Calculated properties

formula	symmetry	experimental value	functional	result
mackinawite (FeS)	P4/nmm	volume 16.98 Å³/atom (diffraction)	r2SCAN+rVV10	atomic volume 18.4 Å^3/atom
Mg10MnBi6Te2	P3m1	-	r2SCAN+rVV10, by a search for non-collinear orders	M_tot (noncollinear) 0.00 μB per formula unit